Simulation summary

Within PET-OMat-S (machine-learned potential), YInN2 (P4/mmm, tetragonal) (under biaxial strain of -2% in the (001) plane) is found to have an energy relative to the unstrained cell of 11.05 meV/atom and a mean in-plane stress, positive in tension of -6.660 GPa.
Within r²SCAN, TiMo3N4 (P2/m, monoclinic) is found to have a lattice constant a of 4.933 Å, a lattice constant b of 2.858 Å, a lattice constant c of 5.621 Å, a density of 8.207 g/cm³, a mean distance to the nearest neighbour of 2.150 Å and a β of the conventional cell of 90.16 °.
Within GGA-PBEsol, ordered Ge0.25Si0.75O2 (P312, trigonal) (P312-ordered, unlike-pair fraction 50%) is found to have a volume of 16.3 Å³/atom.
Rb (Im-3m) was studied in GGA-PBE, where its volume equals 91.1 Å³/atom. Measurements on it find a volume of 88.14 Å³/atom (77 K, diffraction).
K5AgS3 (P-62m, hexagonal) (under biaxial strain of +1.5% in the (0001) plane) was studied in GGA-PBE, where its mean electron effective mass equals 0.31 m_e.
Within r²SCAN, Mo2SiGe3 (Pm) (+3% biaxial strain in the (001) plane) is found to have a lattice constant a of 6.466 Å, a lattice constant b of 3.531 Å, a lattice constant c of 8.417 Å, a density of 7.567 g/cm³, a mean distance to the nearest neighbour of 2.604 Å and a shortest distance from Si to its first shell of neighbours of 2.537 Å.
InGaAlP3 (Imm2, orthorhombic) (under biaxial strain of +2% in the (001) plane) was studied in GGA-PBE, where its longest distance from Al to its first shell of neighbours equals 2.418 Å and its strain normal to the (001) plane equals -1.952 %.
Within GGA-PBEsol, In2BAs3 (Imm2, orthorhombic) is found to have a density of 5.723 g/cm³, a mean distance to the nearest neighbour of 2.275 Å, a lattice constant a of 3.915 Å, a lattice constant b of 11.91 Å, a lattice constant c of 5.789 Å and a mean distance from the B site to its 4 nearest neighbours of 2.159 Å.